Simulation summary

DFT-r2SCAN run on monoclinic Na3 O6 Sb1 Zn2 [C2/m] finished: mean atomic volume = 11.1 A^3/atom
DFT-r2SCAN run on trigonal Al14 Co28 S1 Si28 [P3], NSP calculation finished: mean atomic volume = 12.0 A^3/atom
DFT-r2SCAN run on hexagonal ZrP [P63/mmc] finished: mean atomic volume = 18.7 A^3/atom [lab value: ZrP (Fm-3m): volume 18.30 Å³/atom (diffraction)]
DFT-r2SCAN run on rhombohedral Al8 La3 Sc1 [R3m] finished: mean atomic volume = 21.3 A^3/atom
DFT-r2SCAN run on tetragonal Al24 Ca16 Cr3 Nb1 O64 [I-4] finished: mean atomic volume = 14.9 A^3/atom
r2SCAN+rVV10 run on monoclinic I1 Ni2 Te4 [C2/m] finished: mean atomic volume = 26.1 A^3/atom
r2SCAN+rVV10 run on cubic Ge6 O8 Si1 [F-43m] finished: mean atomic volume = 15.7 A^3/atom
DFT-r2SCAN run on orthorhombic Ca3 Pt2 Zn1 [Pnma] finished: mean atomic volume = 23.8 A^3/atom
r2SCAN+rVV10 run on Li2PdSb [Fm-3m] finished: mean atomic volume = 15.3 A^3/atom
DFT-r2SCAN run on trigonal O6 Pr1 Sb1 Ti1 [P312] finished: mean atomic volume = 13.4 A^3/atom
DFT-r2SCAN run on orthorhombic Ag1 C1 N3 O2 [Pbcm] finished: mean atomic volume = 13.8 A^3/atom
DFT-r2SCAN run on hexagonal Au1 Cd5 [P-62m], NSP calculation finished: mean atomic volume = 20.1 A^3/atom